Computed values

## rock-salt ZnO in Fm-3m, -0.5% uniaxial strain along [001]
PET-OMat-S (machine-learned potential) results
average volume per atom: 10.2 A^3/atom
experimental value: unstrained ZnO (P63mc): volume = 11.90 Å³/atom (293 K, diffraction)

## francium potassium fluoride FrKF2 in R-3m
r2SCAN results
average volume per atom: 23.7 A^3/atom

## Ba4SbP in P4/mmm
r2SCAN results
mass density: 4.631 g cm⁻³
mean distance to the closest neighbouring atom: 3.381 angstrom
lattice parameter a: 5.612 angstrom
c-axis lattice parameter: 7.993 angstrom
mean bond length between the Sb site and its 8 nearest neighbours: 3.548 angstrom

## chalcopyrite CdGeAs2, +3% uniaxial strain along [110]
r2SCAN results
mean transverse normal strain: -0.909 %

## I8BrCl3 in P1, -0.75% biaxial strain in the (100) plane
r²SCAN+D3(BJ) results
lattice parameter a: 7.260 angstrom
length of lattice vector b: 7.247 angstrom
c-axis lattice parameter: 9.514 angstrom
mass density: 4.148 g cm⁻³
mean distance to the closest neighbouring atom: 2.660 angstrom
shortest I nearest-neighbour distance: 2.404 angstrom

## strontium zinc silicide Sr2ZnSi in Amm2
PBEsol results
D(E) averaged from about 0.2 eV below to about 0.2 eV above EF: 0.627 states/eV per atom
average Fermi velocity: 2.336 10⁵ m/s
Voigt–Reuss–Hill shear modulus: 22.51 GPa
Young's modulus E in the Hill approximation: 55.60 GPa
isotropically averaged Drude plasma energy: 1.890 eV
direction-averaged ρλ: 34.77 10⁻¹⁶ Ω m²

## cesium silver telluride CsAgTe in P-6m2
LDA results
mh* (harmonic average over directions): 0.228 m_0

## In4AlPSb4 in R3m
r2SCAN results
average volume per atom: 32.1 A^3/atom

## SbSeBr in R3m
rev-vdW-DF2 results
remark: doubtful
average lattice thermal conductivity at room temperature: 2.071 W/m·K
in-plane (⊥ c) lattice thermal conductivity at room temperature: 2.736 W/m·K
phonon thermal conductivity along the c-axis at room temperature: 0.741 W/m·K
directionally averaged lattice thermal conductivity at room temperature without isotope scattering: 2.081 W/m·K

## BSeCl in Amm2, +1% uniaxial strain along [010]
HISS results
calculated Eg: 3.36 eV

## aluminum thallium antimonide AlTlSb2 in I-42d, on the lattice of AlTlBi2
r2SCAN results
remark: without LO-TO splitting
top zone-centre optical mode: 267 cm^-1

## barium ruthenium aluminum oxide Ba2RuAlO6 in Fm-3m, +4.5% shear strain between [110] and [001]
r2SCAN results
remark: not the ground state
largest on-site spin moment: 1.686 μ_B
strain energy: 10.38 meV/atom
τ: 6.002 GPa